Computed values

- Li3O9Ta2V in P3c1: r2SCAN, static, by perturbation theory d_powder(ω = 0) 14.56 pm/V, static SHG coefficient d for parallel polarizations in the optimal direction 22.99 pm/V
- β-O2Sb: evGW0 computed bandgap 4.16 eV [experimental value: O2Sb (phase not stated): optical gap = 2.95 eV (UV spectroscopy)]
- Al2C3Th2 in C2/m: r2SCAN mass density 8.30 g cm⁻³, atomization energy per atom 6.44 eV per atom, N(E_F) 0.159 per eV per atom
- HfO2 in P4_2/nmc: r2SCAN shear modulus of elasticity 63.8 GPa, Young modulus 173 GPa [experimental value: HfO2 (P21/c): shear modulus = 109.2 GPa (powder, sonic resonance at room temperature); HfO2 (monoclinic, P21/c): Young's modulus = 240 GPa (298 K)]
- BaTe2 in I4/mcm: r2SCAN+rVV10 volume 38.6 Å3/atom
- LiMo2S4 in I4122, wavelength: 633, thickness: 10: r2SCAN lowest plasma energy E_p over electric-field directions 0.83 eV, ω_p,mid/ω_p,max (principal values) 1, reflectance R at λ = 633 nm 34 %, −Re(ε)/Im(ε) at a wavelength of 633 nm 0.00, L* colour parameter 63, colour coordinate a* 1
- ZnI2 in C222: r2SCAN+rVV10 E_f -0.67 eV per atom [experimental value: ZnI2 (I41/acd): formation enthalpy = -49.72 kcal/mol (298 K)]
- Co2NiSi6 in P-3m1: r2SCAN volume 12.6 Å3/atom
- K2O4U in I4/mmm: r2SCAN+rVV10 volume 17.5 Å3/atom [experimental value: volume = 17.62 Å³/atom (diffraction)]
- LuZn2 in Imma: r2SCAN+rVV10 flat-surface absorptance averaged over the solar spectrum 35 %, −Re(ε)/Im(ε) at a wavelength of 633 nm 0.77, reflectance R at λ = 633 nm 64 %, luminous transmittance in daylight (10 nm film) 38 %, reflectivity difference ΔR between polarisations at λ = 633 nm 12 points
- Bi2ZnO6 in P42/mnm: HSE06 computed direct band gap 0.60 eV, computed SOC-corrected band gap 0.55 eV [experimental value: band gap = 1.7 eV (powder, optical band gap), optical gap = 1.7 eV (diffuse reflectance)]
- InLi2Sn in Fm-3m: r2SCAN volume 19.6 Å3/atom
- O4Sn3 in C2/m: r2SCAN+rVV10 volume 16.2 Å3/atom
- AsF6Na in P312: r2SCAN (remark: without LO-TO splitting) top zone-centre optical mode 686 cm^-1
- B2C2Hf3 in R-3m: r2SCAN E_f -1.04 eV per atom
- Ga6Pd2Pt in P-3m1: r2SCAN E_f -0.50 eV per atom